Calculated properties

With r2SCAN, we obtain for Fe6 Ge6 Yb1 [P6/mmm] an atomic volume of 14.2 Å3/atom.
Calculations on Hg1 P1 Pt5 [P4/mmm] with PBEsol yield an atomic volume of 15.6 Å3/atom.
With r2SCAN, we obtain for Rh4 Sb12 Sn1 [Im-3] an atomic volume of 24.2 Å3/atom.
With PBEsol, we obtain for rock-salt tin arsenide [Fm-3m] an atomic volume of 23.3 Å3/atom.
With r2SCAN, we obtain for Ruddlesden–Popper Sr3Ti2O7 [I4/mmm] an atomic volume of 12.9 Å3/atom. Experiment gives it a volume of 12.92 Å³/atom (diffraction).
Calculations on Cu1 In1 Mg2 Se4 [Pmn2_1] with r²SCAN+rVV10 yield an atomic volume of 25.2 Å3/atom.
Calculations on BaAu2S2 [I41/amd] with r2SCAN yield an atomic volume of 27.1 Å3/atom. Experimentally, BaAu2S2 (I41/amd) has a volume of 26.10 Å³/atom (293 K, diffraction).
With HSE06, we obtain for Be1 O4 Rh2 [Pnma] an atomic volume of 9.5 Å3/atom.
With r2SCAN, we obtain for Ti4MnPd3 [P4/mmm] an atomic volume of 14.9 Å3/atom.